r2SCAN run on Au₃AsTe₄ (space group I4̄2m, No. 121), +1.5% isotropic strain within the (001) plane finished: perpendicular strain ε⊥ along the (001) normal = -2.412 %
LDA run on AlBN₂ (space group P4̄m2, No. 115) finished: theoretical electronic band gap = 2.50 eV
r2SCAN run on Al₂ZnSeTe₃ (space group P1, No. 1), uniaxially strained by -2.25% along [001] finished: E_strained − E_unstrained = 2.781 meV atom⁻¹, applied uniaxial stress (σ > 0 for tension) = -1.345 GPa
r2SCAN run on Ga₃Zr₅HfN₃ (space group Cm, No. 8) (remark: without LO-TO splitting) finished: highest-frequency Γ mode without LO–TO splitting = 526 cm⁻¹
HSE06 run on Ni₅Ir (space group Cmmm, No. 65) (remark: doubtful: the cell isn't fully relaxed) finished: formation energy = -0.06 eV atom⁻¹
PBEsol run on D03 Fe₃Ge, uniaxially strained by +2.4% along [111] finished: wavenumber of the lowest-lying optical phonon at the Brillouin zone centre (negative if imaginary) = 202.8 cm⁻¹
r2SCAN-L run on Au₄V (space group I4/mmm, No. 139), +3% biaxial strain in (001), no Poisson relaxation finished: mean density of states in a window of roughly ±0.2 eV centred on EF = 0.734 states/eV per atom, E_strained − E_unstrained = 25.70 meV atom⁻¹, avg. in-plane stress (+ = tension) = 7.648 GPa
PET-OMat-S (machine-learned potential) run on Cd₄MgSeTe₄ (space group Imm2, No. 44) finished: formation energy = -0.59 eV atom⁻¹
r2SCAN+D4 run on GaB₃N₂Sb₂ (space group Imm2, No. 44) (remark: doubtful: it includes the strain energy of another functional's geometry) finished: formation energy = 0.42 eV atom⁻¹
r2SCAN run on Ga₂SiS (space group I4̄2d, No. 122) finished: D_calc = 3.850 g/cm^3, mean distance to the closest neighbouring atom = 2.392 Å, a-axis length = 5.536 Å, c = 11.24 Å, average of the 4 shortest interatomic distances from the S site = 2.444 Å
r2SCAN run on KGeO₂H (space group Cmcm, No. 63) finished: wavenumber of the lowest-lying optical phonon at the Brillouin zone centre (negative if imaginary) = -28.11 cm⁻¹, direction-averaged optical dielectric constant = 2.178, polarization-averaged long-wavelength refractive index = 1.476
PBEsol on HSE06 bands + SOC run on AlSi2HS (space group P3m1) (remark: doubtful) finished: direction-averaged μe at room temperature = 50.57 cm²/(V s), mobility of electrons within the basal plane at room temperature = 68.16 cm²/(V s)
PET-MAD-S 1.6 (machine-learned potential) run on Ge₅SSeTe₃ (space group Cm, No. 8) (remark: without LO-TO splitting) finished: highest-frequency Γ mode without LO–TO splitting = 254 cm⁻¹
LDA run on Ta2Mo2CN3 (space group Pm) (remark: doubtful: it includes the strain energy of another functional's geometry) finished: formation energy = -1.01 eV atom⁻¹
r2SCAN run on BaSrIrNiO6 (space group F-43m) (remark: doubtful: the cell and its end members may not have kept one structure) finished: formation energy referenced to the Fm3̄m phases of Ba₂IrNiO₆ and Sr₂IrNiO₆ = 6.693 meV atom⁻¹
SevenNet-0+D3(BJ) (machine-learned potential) run on GaAgP₂Se₅S (space group P1, No. 1) finished: wavenumber of the lowest-lying optical phonon at the Brillouin zone centre (negative if imaginary) = 25.93 cm⁻¹
PBEsol run on Sc7GaN8 (space group Cmmm), on the lattice of Sc7InN8 finished: theoretical electronic band gap = 0.25 eV
PBEsol run on SnAg₂BeSe₄ (space group I4̄, No. 82) finished: second-order elastic constant C13 = 51.29 GPa, second-order elastic constant C33 = 70.74 GPa, second-order elastic constant C44 = 23.40 GPa, polycrystalline Poisson's ratio ν (Hill average) = 0.359, polycrystalline P-wave velocity = 3.843 km/s, aggregate shear-wave velocity VS = 1.804 km/s
PBEsol run on Ta4WMoAg2 (space group Amm2) finished: K0 = 208 GPa
HSE06 run on In₃CuBa (space group I4̄m2, No. 119) finished: theoretical electronic band gap = 0.00 eV
vdW-DF3-opt2 run on HgAlSBr (space group P3m1) finished: V/N = 27.3 Å³ per atom
LDA run on La2NiPdMn2Ge4 (space group C222) (remark: doubtful: it includes the strain energy of another functional's geometry) finished: formation energy referenced to the I4̄m2 phases of LaPdMnGe₂ and LaNiMnGe₂ = -4.485 meV atom⁻¹
optB88-vdW run on Sr₂Ta₂O₇ (strontium pyrotantalate) (space group Cmcm, No. 63) finished: theoretical electronic band gap = 2.96 eV [experimental value: band gap = 4.55 eV (powder)]
HSE06 run on HfSi₂C₃ (space group P3m1, No. 156) finished: theoretical minimum direct energy gap = 1.834 eV, harmonic mean of the directional hole effective masses = 0.528 mₑ
non-SCC DFTB (tight binding) run on SiO₂ (silica) (space group P6₃22, No. 182), uniaxially strained by +0.8% along [0001] (remark: without LO-TO splitting) finished: highest-frequency Γ mode without LO–TO splitting = 1225 cm⁻¹ [experimental value: unstrained SiO2 (rutile (stishovite), P42/mnm): highest zone-centre phonon = 967 cm⁻¹ (Raman scattering)]
EV93 run on M'-LuTaO4 (space group P2/c) finished: direction-averaged optical dielectric constant = 4.511, polarization-averaged long-wavelength refractive index = 2.124 [experimental value: electronic permittivity = 4.18 (M'-type fergusonite, P2/a, ceramic, 300 K, infrared reflectivity fit)]
PBEsol run on AlGaSb₂ (space group Pmm2, No. 25) finished: V/N = 28.9 Å³ per atom
HSE06 run on AuAg2Zn (space group I-4m2) finished: formation energy = -0.11 eV atom⁻¹
PBEsol+D3(BJ) run on Li₂Rb₂SeTe (space group P4mm, No. 99) finished: formation energy = -1.26 eV atom⁻¹
PBEsol run on Ag4Zn2Si2Se3S5 (space group P1), +3% uniaxial strain along [100] (remark: doubtful) finished: total (electronic + ionic) dielectric constant = 10.1
HSE06 run on hcp iridium (space group P6₃/mmc, No. 194) finished: wavenumber of the lowest-lying optical phonon at the Brillouin zone centre (negative if imaginary) = 125.8 cm⁻¹
r2SCAN run on BaPbF4 (space group P4/mmm) finished: me* = 0.53 mₑ